Calculated properties

According to r2SCAN meta-GGA, tetragonal Ca2ZrPt3Ge4 [P-4m2, #115] has a formation enthalpy of -0.84 eV per atom. According to r2SCAN meta-GGA, orthorhombic InGaSb2 [Pmn21, #31] has a formation enthalpy of -0.22 eV per atom. According to MACE-MPA-0 (machine-learned potential), an atomically thin sheet of monoclinic Hf3V2S10 [C2/m, #12] (1 layer thick) (remark: doubtful: it includes the strain energy of another functional's geometry) has a formation enthalpy of -1.26 eV per atom. According to HSE06 hybrid DFT, MgHgI2 [P63/mmc] has a formation enthalpy of -0.94 eV per atom. At the SevenNet-l3i5 (machine-learned potential) level, UTi2O6 [C2/m] shows a formation enthalpy of -3.12 eV per atom. Experiment gives it a formation enthalpy of -2978 kJ/mol (for the composition U₀.₉₇Ti₂.₀₃O₆, at 298 K, by oxide melt solution calorimetry). According to r2SCAN-L, tetragonal ScRu2P2 [I4/mmm, #139] (remark: doubtful: it includes the strain energy of another functional's geometry) has a formation enthalpy of -0.91 eV per atom. According to DFT (PBEsol), Zr6AlGaN2 [Amm2] has a formation enthalpy of -1.14 eV per atom. According to PET-OMAD-S (machine-learned potential), trigonal Pt2In3 [P-3m1, #164] has a formation enthalpy of -0.48 eV per atom. According to vdW-DF-cx, orthorhombic Cd2HgTe3 [Cmc21, #36] (remark: doubtful: it includes the strain energy of another functional's geometry) has a formation enthalpy of -0.25 eV per atom. According to r2SCAN meta-GGA, rhombohedral Au12InSi [R-3, #148] (remark: doubtful: it relaxed to a cell whose proportions differ from the given one's by over 8%) has a formation enthalpy of 0.01 eV per atom. According to optB88-vdW, orthorhombic Hg5Se2Te3 [Imm2, #44] (remark: doubtful: it includes the strain energy of another functional's geometry) has a formation enthalpy of -0.18 eV per atom. According to BLYP, orthorhombic SrZn2InGa [Imm2, #44] (remark: doubtful: it includes the strain energy of another functional's geometry) has a formation enthalpy of -0.34 eV per atom. At the SCAN+rVV10 level, HfTiVTa2C5 [Pm] (remark: doubtful: it includes the strain energy of another functional's geometry) shows a formation enthalpy of -0.77 eV per atom. According to DFT-LDA, tetragonal ZrTi2C3 [I4/mmm, #139] (remark: doubtful: it includes the strain energy of another functional's geometry) has a formation enthalpy of -0.82 eV per atom. According to r2SCAN meta-GGA, tetragonal Fe3CoNi12 [P4/mmm, #123] has a formation enthalpy of -0.09 eV per atom. At the DFT (PBEsol) level, monoclinic Y6Ga2SeS11 [Cm, #8] shows a formation enthalpy of -1.80 eV per atom. At the vdW-DF2 level, monoclinic W4Te7S [Pm, #6] (remark: doubtful: it includes the strain energy of another functional's geometry) shows a formation enthalpy of 0.18 eV per atom. According to WC, hexagonal Sc6MoAs2 [P-62m, #189] (remark: doubtful: it includes the strain energy of another functional's geometry) has a formation enthalpy of -0.71 eV per atom. At the r2SCAN+SOC level, monoclinic La8Bi2As3PTe2 [C2/m, #12] (remark: doubtful: it includes the strain energy of another functional's geometry) shows a formation enthalpy of -1.74 eV per atom. At the optB86b-vdW level, cubic LaYRuCu [F-43m, #216] (remark: doubtful: it includes the strain energy of another functional's geometry) shows a formation enthalpy of -0.22 eV per atom. According to DFT-LDA, B2 ScIr (remark: doubtful: it includes the strain energy of another functional's geometry) has a formation enthalpy of -1.04 eV per atom. In the lab, it shows a formation enthalpy of -179.4 kJ/mol (powder, direct synthesis calorimetry). At the r2SCAN meta-GGA level, orthorhombic TaV3Ir2Co4 [Amm2, #38] shows a formation enthalpy of -0.21 eV per atom. According to rSCAN, orthorhombic silicon(IV) selenide (remark: doubtful: it includes the strain energy of another functional's geometry) has a formation enthalpy of -0.51 eV per atom. Experiment gives it a formation enthalpy of -180 kJ/mol, or -0.61 eV/atom (298 K, thermochemical tables). According to r2SCAN meta-GGA, orthorhombic TaNbAu [Ima2, #46] has a formation enthalpy of 0.09 eV per atom. At the vdW-DF-C09 level, tetragonal Rh4Co [I4/m, #87] (remark: doubtful: it includes the strain energy of another functional's geometry) shows a formation enthalpy of 0.05 eV per atom. According to SevenNet-0 (machine-learned potential), orthorhombic Cu2ZnSiS3Se [Ama2, #40] has a formation enthalpy of -0.51 eV per atom. At the BEEF-vdW level, Ti5Si [R32] (remark: doubtful: it includes the strain energy of another functional's geometry) shows a formation enthalpy of -0.29 eV per atom. At the DFT (PBEsol) level, tetragonal Sc3CoIn2 [P4/mmm, #123] shows a formation enthalpy of -0.47 eV per atom. At the r2SCAN+SOC level, tetragonal LaRh2P2 [P4/nmm, #129] shows a formation enthalpy of -1.23 eV per atom. At the SCAN level, orthorhombic ZrRuGe [Pnma, #62] (remark: doubtful: it includes the strain energy of another functional's geometry) shows a formation enthalpy of -0.88 eV per atom. According to r2SCAN+rVV10, tetragonal PdAg8 [I4/mmm, #139] (remark: doubtful: it includes the strain energy of another functional's geometry) has a formation enthalpy of -0.03 eV per atom. According to TM, tetragonal Pd4As [P-421c, #114] (remark: doubtful: it includes the strain energy of another functional's geometry) has a formation enthalpy of -0.31 eV per atom.